Ba₂FeNbO₆ [P4/mmm, tetragonal], (001) in-plane biaxial strain of +1.5% by DFT (PBEsol) (remark: not the ground state) → density of states within about 0.2 eV of the Fermi energy 0.261 states/eV per atom, spin polarization ratio near the Fermi energy -38.04 %, max. atomic spin moment m_s 3.421 Bohr magnetons, ΔE vs. the undeformed cell 4.611 meV/atom, ⟨σ_∥⟩ (tension positive) 4.073 GPa
fcc Au by rSCAN → density of states within about 0.2 eV of the Fermi energy 0.269 states/eV per atom, avg. Fermi velocity v_F 14.28 10⁵ m/s, G_Hill 21.29 GPa, Hill Young's modulus E_H 61.09 GPa, stiffness matrix element C11 172.8 GPa, stiffness matrix element C12 147.9 GPa; vs experiment: shear modulus = 27.5 GPa, Young's modulus = 78 GPa (fcc), C11 = 192.44 GPa (single crystal, 296.5 K), C12 = 162.98 GPa (single crystal, 296.5 K)
HfCrN2 [P3m1], on the lattice of HfWN2 by DFT (PBE) → density of states within about 0.2 eV of the Fermi energy 0.716 states/eV per atom, avg. Fermi velocity v_F 2.627 10⁵ m/s, spin polarization ratio near the Fermi energy -39.68 %, max. atomic spin moment m_s 2.726 Bohr magnetons
In2NP [P3m1], +0.8% biaxial strain in the (10-10) plane by DFT-LDA → density of states within about 0.2 eV of the Fermi energy 0.130 states/eV per atom, ΔE vs. the undeformed cell 1.171 meV/atom, ⟨σ_∥⟩ (tension positive) 1.197 GPa
CrNbN2 [P4/mmm], -0.8% uniaxial strain along [001] by DFT (PBE) → density of states within about 0.2 eV of the Fermi energy 0.438 states/eV per atom, avg. Fermi velocity v_F 6.207 10⁵ m/s, spin polarization ratio near the Fermi energy -2.84 %, max. atomic spin moment m_s 2.260 Bohr magnetons
NbP [F4̄3m, cubic] by PW91 → density of states within about 0.2 eV of the Fermi energy 1.012 states/eV per atom, avg. Fermi velocity v_F 3.122 10⁵ m/s
MgZnSe₂ [P4/mmm, tetragonal] by DFT (PBEsol) (remark: doubtful) → density of states within about 0.2 eV of the Fermi energy 0.140 states/eV per atom
WVSe₂Te₂ [P6̄m2, hexagonal], fixed WMoSe₂Te₂ cell by rev-vdW-DF2 → density of states within about 0.2 eV of the Fermi energy 0.518 states/eV per atom, spin polarization ratio near the Fermi energy -33.92 %, max. atomic spin moment m_s 0.852 Bohr magnetons
AlIn₃Sb₂N₂ [Cmm2, orthorhombic], at 3 gigapascals by DFT-LDA → density of states within about 0.2 eV of the Fermi energy 0.245 states/eV per atom
Lu₂IrNi [Fm3̄m, cubic] by DFT (PBE) → density of states within about 0.2 eV of the Fermi energy 0.489 states/eV per atom, avg. Fermi velocity v_F 6.405 10⁵ m/s
Ti₂CN [R3̄m, rhombohedral], (0001) in-plane biaxial strain of +2% by DFT-LDA → density of states within about 0.2 eV of the Fermi energy 0.328 states/eV per atom, avg. Fermi velocity v_F 5.895 10⁵ m/s
L10 NiPt by DFT (PBE) → density of states within about 0.2 eV of the Fermi energy 1.477 states/eV per atom, avg. Fermi velocity v_F 3.224 10⁵ m/s, spin polarization ratio near the Fermi energy -55.07 %, max. atomic spin moment m_s 0.737 Bohr magnetons, Drude ħω_p (rms average over x, y and z) 6.931 eV, unscreened plasma energy in the basal plane 7.070 eV; vs experiment: Ni0.5Pt0.5 (alloy, Fm-3m): ordered moment = 0.28 μB (for Ni, magnetic diffuse neutron scattering)
GeSi3C3Sn [P3m1], +1.6% uniaxial strain along [11-20] by revTPSS → density of states within about 0.2 eV of the Fermi energy 0.125 states/eV per atom
ThRu2 [Fd-3m] by DFT-LDA → density of states within about 0.2 eV of the Fermi energy 1.200 states/eV per atom
HfZr₂Nb₂N₅ [I4mm, tetragonal], at 10 gigapascals by DFT (PBEsol) → density of states within about 0.2 eV of the Fermi energy 0.329 states/eV per atom
TaNbAsP [Imm2, orthorhombic], at 7.5 gigapascals by rSCAN → density of states within about 0.2 eV of the Fermi energy 0.145 states/eV per atom
FeAu₇ [Fm3̄m, cubic] by DFT (PBEsol) (remark: not the ground state) → density of states within about 0.2 eV of the Fermi energy 0.999 states/eV per atom, spin polarization ratio near the Fermi energy -67.70 %, max. atomic spin moment m_s 3.093 Bohr magnetons
Ti₂RhAl [P4/mmm, tetragonal] by MS2 → density of states within about 0.2 eV of the Fermi energy 0.992 states/eV per atom, avg. Fermi velocity v_F 3.048 10⁵ m/s
Pt₂CuAl [P4/mmm, tetragonal], uniaxially strained by -1.5% along [110] by TPSS → density of states within about 0.2 eV of the Fermi energy 0.192 states/eV per atom, avg. Fermi velocity v_F 5.934 10⁵ m/s
LaBiFe₂O₆ [R32, rhombohedral], at 7.5 gigapascals by SCAN → density of states within about 0.2 eV of the Fermi energy 0.329 states/eV per atom, spin polarization ratio near the Fermi energy -49.96 %, max. atomic spin moment m_s 3.483 Bohr magnetons
CaHgBr3 [R3c] by PBE+D3(BJ) → density of states within about 0.2 eV of the Fermi energy 0.467 states/eV per atom
CaLaSn₆ [P4/mmm, tetragonal], (110) in-plane biaxial strain of +2% by DFT (PBE) → density of states within about 0.2 eV of the Fermi energy 0.494 states/eV per atom
MnBi [P63/mmc], -2.25% biaxial strain in the (11-20) plane, other dimensions held by DFT-LDA → density of states within about 0.2 eV of the Fermi energy 1.020 states/eV per atom, avg. Fermi velocity v_F 2.696 10⁵ m/s, spin polarization ratio near the Fermi energy -41.72 %, max. atomic spin moment m_s 2.717 Bohr magnetons, ΔE vs. the undeformed cell 9.946 meV/atom, ⟨σ_∥⟩ (tension positive) -3.193 GPa; vs experiment: MnBi (P63/mmc): ordered moment = 3.9 μB (for Mn, at 5 K, by neutron diffraction, on a single crystal)
SnZn2SeTe2 [P-3m1] by r2SCAN meta-GGA → density of states within about 0.2 eV of the Fermi energy 0.167 states/eV per atom
VMoCo₂Si₂ [P4̄m2, tetragonal], at 4.5 gigapascals by DFT (PBE) (remark: doubtful) → density of states within about 0.2 eV of the Fermi energy 0.934 states/eV per atom
IrAgCd₄Al₂ [R3m, rhombohedral] by DFT (PBEsol) → density of states within about 0.2 eV of the Fermi energy 0.371 states/eV per atom
B₂NAs [Cmm2, orthorhombic], fixed B₂NP cell by PBE+D3 → density of states within about 0.2 eV of the Fermi energy 0.043 states/eV per atom
WHfS₂Te₂ [P6̄m2, hexagonal], (0001) in-plane biaxial strain of -3% by revPBE → density of states within about 0.2 eV of the Fermi energy 0.554 states/eV per atom
rutile VO₂ [P4₂/mnm, tetragonal], (001) in-plane biaxial strain of +2.4% by DFT (PBE) → density of states within about 0.2 eV of the Fermi energy 0.554 states/eV per atom, spin polarization ratio near the Fermi energy 92.73 %, max. atomic spin moment m_s 0.840 Bohr magnetons, ΔE vs. the undeformed cell 13.65 meV/atom, ⟨σ_∥⟩ (tension positive) 8.783 GPa
La₂Ti₃AuSi₄ [P4̄m2, tetragonal] by DFT-LDA (remark: doubtful) → density of states within about 0.2 eV of the Fermi energy 0.874 states/eV per atom
Zn₂PbSn [Pm, monoclinic], (001) in-plane biaxial strain of +2% by DFT (PBE) → density of states within about 0.2 eV of the Fermi energy 0.412 states/eV per atom, avg. Fermi velocity v_F 10.68 10⁵ m/s, ΔE vs. the undeformed cell 3.287 meV/atom, ⟨σ_∥⟩ (tension positive) 1.016 GPa
Ga₂NAs [R3m, rhombohedral] by DFT (PBEsol) → density of states within about 0.2 eV of the Fermi energy 0.142 states/eV per atom